delafossite AgAlO2 (space group R-3m), +1.6% equibiaxial strain in (10-10) by r2SCAN+D4 -> V/N 11.2 Å^3/atom [experiment: unstrained AgAlO2 (P63/mmc): volume 11.09 Å³/atom (diffraction)]
LaTaNbRu3 (space group I4/mmm) by HSE -> V/N 17.8 Å^3/atom
Cs2WOCl5 (space group I4mm) by r²SCAN -> V/N 29.9 Å^3/atom
SnS2 (space group Pbcn) by HISS+SOC -> V/N 21.6 Å^3/atom